Calculated properties

K₂AgIn₃Se₆ (C2/c) by vdW-DF-cx → average volume per atom 30.1 Å^3/atom [measured: volume = 29.69 Å³/atom (293 K, diffraction)]